Calculated properties

1. CoNi₃Cu₂ intermetallic (P3m1), (112̄0)-oriented surface, 4.9-Å-thick slab: HISS computed bandgap 0.00 eV
2. Ti₂Pt₂In intermetallic, thin film exposing the (100) face, approximately 7 Å thick, indexed in the ordered unit cell, with Cu on the outermost Pt sites: HSEsol computed bandgap 0.00 eV
3. HfZrBiSb, (11-20) film, about 10 Å thick: DFT-LDA computed bandgap 0.00 eV
4. hafnium silver antimonide (Hf₆AgSb₂), thin film exposing the (101̄0) face, approximately 13 Å thick, indexed in the ordered unit cell, with Sc on the outermost Hf sites: HSEsol computed bandgap 0.00 eV
5. Ir₂CoAl₄ intermetallic (R3̄m), (0001)-oriented surface, 13.3-Å-thick slab: HISS+SOC computed bandgap 0.00 eV
6. lanthanum copper tin antimonide (LaCu₂SnSb), thin film exposing the (110) face, approximately 9 Å in thickness, {100}-oriented in the parent tetragonal frame, gold in place of the outermost copper: HSE06 hybrid DFT computed bandgap 0.00 eV
7. VSiSb (P4/nmm), (100) surface, 3.5 Å film: HSE06 hybrid DFT computed bandgap 0.32 eV
8. titanium ruthenium phosphide (TiRuP) (P6̄2m), (101̄0)-oriented surface, 5.4-Å-thick slab: HSE06 hybrid DFT computed bandgap 0.00 eV [experimental value: bulk TiRuP (P-62m): band gap = 0 eV (a metal, no gap)]
9. Hf₃Al₂ intermetallic, thin film exposing the (100) face, ~11 Å thick: HSE06 hybrid DFT computed bandgap 0.00 eV
10. Pd2AuCu2 (C2/m): WC computed bandgap 0.00 eV
11. AuZn2Ga, (110) film, about 7 Å thick, with Ag for the outermost Au: HSE06 hybrid DFT computed bandgap 0.00 eV
12. Fr₂NiH₃F (Fmm2): DD-r²SCANH computed bandgap 4.90 eV
13. Y₃Ag₂In intermetallic (P4/mmm), (110)-oriented surface, 7.6-Å-thick slab: HSE06 hybrid DFT computed bandgap 0.00 eV
14. ZrPtZnIn intermetallic, thin film exposing the (110) face, about 9 Å thick, with cadmium in place of the outermost indium: HSEsol computed bandgap 0.00 eV
15. InBi intermetallic (P6̄m2), (112̄0)-oriented surface, 8.6-Å-thick slab: HSE06 hybrid DFT computed bandgap 0.00 eV
16. LiInSi₂O₆ (001) (C2/c), 5.1-Å-thick slab: HSE12 computed bandgap 3.48 eV
17. ordered BaS₀.₂Se₀.₈ (Immm): DFT-LDA computed bandgap 1.79 eV
18. Ba₆Mg₆As₅PH₆ (P31m): PBEsol+D3 computed bandgap 1.61 eV
19. RbCdGeAs₂ (110) (P1̄), 12.5-Å-thick slab: HSE06 hybrid DFT computed bandgap 1.52 eV
20. ScTiNi intermetallic (Pnma), (001)-oriented surface, 7.3-Å-thick slab: GGA-PBEsol computed bandgap 0.00 eV
21. Rh₂NiAl₄ intermetallic (R3̄m), (101̄1)-oriented surface, 14.1-Å-thick slab: HSE06 hybrid DFT computed bandgap 0.00 eV
22. ordered InP₀.₅As₀.₅ (110) (Pmn2₁), 8.2-Å-thick slab: HISS computed bandgap 1.47 eV
23. ZrAgZn₂ intermetallic (Fm3̄m), (110)-oriented surface, 11.3-Å-thick slab: r2SCAN meta-GGA computed bandgap 0.00 eV
24. BaGdO2 (C2/m): HSE06 hybrid DFT computed bandgap 0.00 eV